Computed values

With PBE0, we obtain for Ba2TiZrO6 (P4mm) a theoretical smallest direct gap of 4.770 eV.
Calculations on TaAlN (P4/nmm) with GGA-PBE yield a density of states within about 0.2 eV of the Fermi level of 0.380 states/eV per atom.
Calculations on Cd2SSe (P63mc) with LAK yield a theoretical smallest direct gap of 1.569 eV.
Calculations on LaLuAl<sub>2</sub>O<sub>6</sub> (#123) (at 4.5 GPa) with rSCAN yield a hole mass (harmonic mean over directions) of 1.345 m_e.
With PET-OMat-S (machine-learned potential), we obtain for AlB2-type tantalum diboride ((0001) biaxial strain, ε<sub>∥</sub> = +1.5%, ε<sub>⊥</sub> = 0) (remark: without LO-TO splitting) a highest zone-center phonon frequency of 720 cm-1.
Calculations on CuAl<sub>2</sub>SiO<sub>6</sub> (#187) (at 3 GPa) with PET-OMat-S (machine-learned potential) yield a volume of 10.2 Å³/atom.
Calculations on ScGa2AlO6 (P-6m2) with r²SCAN yield a volume of 10.6 Å³/atom.
With SevenNet-0 (machine-learned potential), we obtain for SnSiO<sub>4</sub> (#3) a volume of 16.0 Å³/atom.
Calculations on cubic zirconium nitride with LDA yield an elastic constant C44 of 130.9 GPa, a Poisson's ratio (Hill average) of 0.248, a longitudinal speed of sound in a polycrystal of 8.226 km/s, a transverse speed of sound in a polycrystal of 4.760 km/s and an elastic Debye temperature of 697.3 K. When it is measured, the C44 is 138 GPa (295 K, neutron scattering), the Poisson's ratio is 0.25 and the Debye temperature is 515 K (B1, calorimetric, computed per mole of metal atoms only, low-temperature specific heat).
With optB88-vdW, we obtain for TaWSe<sub>4</sub> (#187) a density of states within about 0.2 eV of the Fermi level of 0.435 states/eV per atom.
Calculations on HfWSi (#46) with GGA-PBE yield a volume of 16.5 Å³/atom.
With PBE+D3, we obtain for Na2H (P-3m1) a formation energy of -0.06 eV/atom.
Calculations on InAl<sub>2</sub> (#164) with GGA-PBEsol yield a lowest optical phonon at the zone centre (negative if imaginary) of 36.02 cm⁻¹.
Calculations on GaAl<sub>5</sub>Sb<sub>6</sub> (#6) with PET-MAD-S 1.6+D3(BJ) (machine-learned potential) yield a volume of 29.0 Å³/atom.
With AM05, we obtain for ZrTiSi<sub>4</sub> (#38) a density of states within about 0.2 eV of the Fermi level of 0.232 states/eV per atom.
Calculations on nickel selenide (NiSe) (#216) (same cell size and shape as CuSe) with GGA-PBEsol yield a mean distance to the nearest neighbour of 2.345 Å and a mean distance from the Ni site to its 4 nearest neighbours of 2.345 Å.
Calculations on MgPb (Pmma) (-1.5% biaxial strain in the (001) plane) with GGA-PBE (remark: doubtful: the cells may differ in a second way, such as a distortion that only some of them made, so their differences needn't come from the stated change; without LO-TO splitting) yield a highest zone-center phonon frequency of 192 cm-1.
With GGA-PBEsol, we obtain for Al<sub>3</sub>As<sub>2</sub>Sb (#44) ([010] axis strained uniaxially by +2%) a theoretical band gap of 0.85 eV.
With r²SCAN, we obtain for MgTa2O6 (P42/mnm) (remark: doubtful: it includes the strain energy of another functional's geometry) a formation energy of -3.13 eV/atom.
With SCAN, we obtain for BiF4Rb (R-3m) (on the lattice of KBiF4) a theoretical band gap of 4.94 eV.
Calculations on In<sub>2</sub>CrO<sub>6</sub> (#162) ([0001] axis strained uniaxially by -3%) with MACE-MPA-0+D3(BJ) (machine-learned potential) yield a lowest optical phonon at the zone centre (negative if imaginary) of 46.68 cm⁻¹.
Calculations on scandium tantalate (ScTaO<sub>4</sub>) (#115) with GGA-PBEsol (remark: doubtful) yield a mean electron effective mass of 0.64 m_e.
Calculations on MnZn<sub>3</sub> (#221) with r²SCAN (remark: not the ground state) yield a net magnetic moment of 0.82 μB/atom.
Calculations on rock-salt InAs (Fm-3m) with GFN1-xTB (tight binding) yield a volume of 19.5 Å³/atom. When InAs (F-43m) is measured, the volume is 27.79 Å³/atom (diffraction).